DFT results

ScIn2GaO6 (space group R3), neutral In-on-Sc antisite, 40-atom cell by PW91 => computed widest DOS gap near the Fermi level E_F 2.213 eV, computed gap between the highest occupied and lowest unoccupied levels 2.213 eV
ZnH2O2, neutral vacant H site in a sheet, simulation box of 35 atoms by HSE06@PBE => computed widest DOS gap near the Fermi level E_F 2.251 eV, computed gap between the highest occupied and lowest unoccupied levels 1.814 eV, total spin magnetic moment of the cell 1 μ_B, largest local magnetic moment (spin contribution) 0.397 μ_B
Mg2GeSiN4 (space group Pc), S replacing N (site 3 of 4), 1/16 substitution by PBE => computed widest DOS gap near the Fermi level E_F 2.386 eV, computed gap between the highest occupied and lowest unoccupied levels 0.066 eV
NaKCl2 (space group P4/mmm), Te substituting for Cl (next to 2 K and 4 Na), 1 in 16 by HSE06@PBE => computed widest DOS gap near the Fermi level E_F 2.842 eV, computed gap between the highest occupied and lowest unoccupied levels 1.414 eV, total spin magnetic moment of the cell 1 μ_B, largest local magnetic moment (spin contribution) 0.360 μ_B
Sn3GeO8 (space group Pmmm), P substituting for O (site 1 of 4), 1 in 16 by mBJ => computed widest DOS gap near the Fermi level E_F 1.287 eV, computed gap between the highest occupied and lowest unoccupied levels 1.287 eV
ordered W0.5Mo0.5Se2 (space group Pmma), neutral vacant Se site (next to 1 Mo and 2 W), simulation box of 24 atoms by r2SCAN0 => computed widest DOS gap near the Fermi level E_F 1.777 eV, computed gap between the highest occupied and lowest unoccupied levels 1.777 eV [experiment: W0.5Mo0.5Se2 (monolayer, P63/mmc): optical gap 1.65 eV (monolayer, 12 K, photoluminescence)]
AgRb2Sb (space group Cmcm), Mg replacing Ag, 12.5% Mg doping by HSE06 => computed widest DOS gap near the Fermi level E_F 1.243 eV, computed gap between the highest occupied and lowest unoccupied levels 0.000 eV, total spin magnetic moment of the cell 1 μ_B, largest local magnetic moment (spin contribution) 0.029 μ_B
K2PtCl4 (space group P4/mmm), neutral Cl vacancy, 28-atom cell by r2SCAN+D3(BJ)-ATM => computed widest DOS gap near the Fermi level E_F 1.387 eV, computed gap between the highest occupied and lowest unoccupied levels 1.387 eV
SnSi5C6 (space group P3m1), neutral vacant Si site (site 5 of 5), simulation box of 36 atoms by PBE0 (remark: doubtful: the moment doesn't fit the electron count, so bands are partly filled on this k-mesh) => computed widest DOS gap near the Fermi level E_F 0.674 eV, computed gap between the highest occupied and lowest unoccupied levels 0.000 eV, total spin magnetic moment of the cell 1.111 μ_B, largest local magnetic moment (spin contribution) 0.380 μ_B
Mo3WSeTe7 (space group P3m1), neutral vacant Te site (site 1 of 7), simulation box of 36 atoms by rVV10 => computed widest DOS gap near the Fermi level E_F 0.232 eV, computed gap between the highest occupied and lowest unoccupied levels 0.232 eV
SnSi3Ge4 (space group Pmm2) by HSE06@PBE => computed widest DOS gap near the Fermi level E_F 0.812 eV, computed gap between the highest occupied and lowest unoccupied levels 0.812 eV
SnZrS4, 2D slab by PBE => computed widest DOS gap near the Fermi level E_F 0.321 eV, computed gap between the highest occupied and lowest unoccupied levels 0.321 eV
cadmium aluminum selenide (space group Fd-3m), neutral native Al interstitial, simulation box of 28 atoms by LDA => computed widest DOS gap near the Fermi level E_F 0.367 eV, computed gap between the highest occupied and lowest unoccupied levels 0.000 eV [experiment: undoped CdAl2Se4 (I-4): band gap 3.08 eV (13 K, optical energy gap)]
MoSSe (space group P-6m2) by GFN1-xTB (tight binding) (remark: doubtful: it relaxed to a cell whose proportions differ from the given one's by over 8%) => computed widest DOS gap near the Fermi level E_F 0.659 eV, computed gap between the highest occupied and lowest unoccupied levels 0.659 eV [experiment: MoSSe (P3m1): band gap 1.96 eV (film, 1 layer, 13 K, scanning tunnelling spectroscopy)]
ordered MoSe0.5Te1.5 (space group P3m1), (0001) biaxial strain, ε_∥ = -2.25% by HSE06 => computed widest DOS gap near the Fermi level E_F 0.899 eV, computed gap between the highest occupied and lowest unoccupied levels 0.899 eV
Ga3InSe3S (space group P3m1) by vdW-DF2 => computed widest DOS gap near the Fermi level E_F 0.689 eV, computed gap between the highest occupied and lowest unoccupied levels 0.689 eV
Al3GaZn2O8 (space group Cm), neutral vacant Zn site (site 2 of 2), simulation box of 28 atoms by PBE0 => computed widest DOS gap near the Fermi level E_F 3.163 eV, computed gap between the highest occupied and lowest unoccupied levels 1.367 eV, total spin magnetic moment of the cell 2 μ_B, largest local magnetic moment (spin contribution) 0.521 μ_B
spinel cadmium indate, neutral H interstitial, simulation box of 28 atoms by LAK => computed widest DOS gap near the Fermi level E_F 1.587 eV, computed gap between the highest occupied and lowest unoccupied levels 0.000 eV
Ge2CO2 (space group I-4m2), ε_biaxial = -0.5%, strain plane (001) in the ordered-cell basis by LDA => computed widest DOS gap near the Fermi level E_F 1.299 eV, computed gap between the highest occupied and lowest unoccupied levels 1.299 eV
Cu3TeS3Cl (space group R3m), Se replacing Cl, (0001)-oriented, in-plane biaxial strain of +0.8%, 1 of 4 sites doped by PBE => computed widest DOS gap near the Fermi level E_F 0.554 eV, computed gap between the highest occupied and lowest unoccupied levels 0.000 eV
red lead (Pb3O4), Sn replacing Pb (6-fold site), 1/12 substitution by vdW-DF-C09 => computed widest DOS gap near the Fermi level E_F 1.059 eV, computed gap between the highest occupied and lowest unoccupied levels 1.059 eV [experiment: undoped Pb3O4 (P42/mbc): band gap 2.1 eV (powder, optical)]
OsMg2H6 (space group Fm-3m), Na replacing Mg, 1/8 substitution by PBE => computed widest DOS gap near the Fermi level E_F 3.180 eV, computed gap between the highest occupied and lowest unoccupied levels 0.000 eV
Sr2MgB2S6 (space group C2/m), P substituting for S (3-fold site), 1 in 18 by PBE0 => computed widest DOS gap near the Fermi level E_F 2.445 eV, computed gap between the highest occupied and lowest unoccupied levels 2.445 eV, total spin magnetic moment of the cell 1 μ_B, largest local magnetic moment (spin contribution) 0.186 μ_B
Na2CrO4 (space group Cmcm), Cd substituting for Na (4-fold site), 1 in 12 by PBE => computed widest DOS gap near the Fermi level E_F 2.386 eV, computed gap between the highest occupied and lowest unoccupied levels 0.290 eV
α-quartz silicon dioxide by r²SCAN => computed widest DOS gap near the Fermi level E_F 6.311 eV, computed gap between the highest occupied and lowest unoccupied levels 6.311 eV [experiment: band gap 9.0 eV (quartz, approximate)]
SnTi2PbO6 (space group P4mm) by LDA => computed widest DOS gap near the Fermi level E_F 0.747 eV, computed gap between the highest occupied and lowest unoccupied levels 0.747 eV
tungsten telluride, 2D slab by HSEsol => computed widest DOS gap near the Fermi level E_F 1.538 eV, computed gap between the highest occupied and lowest unoccupied levels 1.538 eV
Ga4CdMgO8 (space group F-43m) by HSE06@PBE => computed widest DOS gap near the Fermi level E_F 3.886 eV, computed gap between the highest occupied and lowest unoccupied levels 3.886 eV
aluminum oxide (space group R3m) by HSE06 => computed widest DOS gap near the Fermi level E_F 6.043 eV, computed gap between the highest occupied and lowest unoccupied levels 6.043 eV [experiment: Al2O3 (α, R-3c): band gap 8.8 eV (direct)]
Na2PS3 (space group C2/m), neutral P interstitial, 36-atom cell by PBEsol => computed widest DOS gap near the Fermi level E_F 0.959 eV, computed gap between the highest occupied and lowest unoccupied levels 0.426 eV
PdSr2O3 (space group Immm), neutral native Sr interstitial, simulation box of 30 atoms by optB86b-vdW => computed widest DOS gap near the Fermi level E_F 0.382 eV, computed gap between the highest occupied and lowest unoccupied levels 0.063 eV
GaAlO3 (space group R32) by HSE06@PBE => computed widest DOS gap near the Fermi level E_F 5.470 eV, computed gap between the highest occupied and lowest unoccupied levels 5.470 eV [experiment: GaAlO3 (alloy, R-3c): band gap 6.45 eV (film, XPS energy-loss onset)]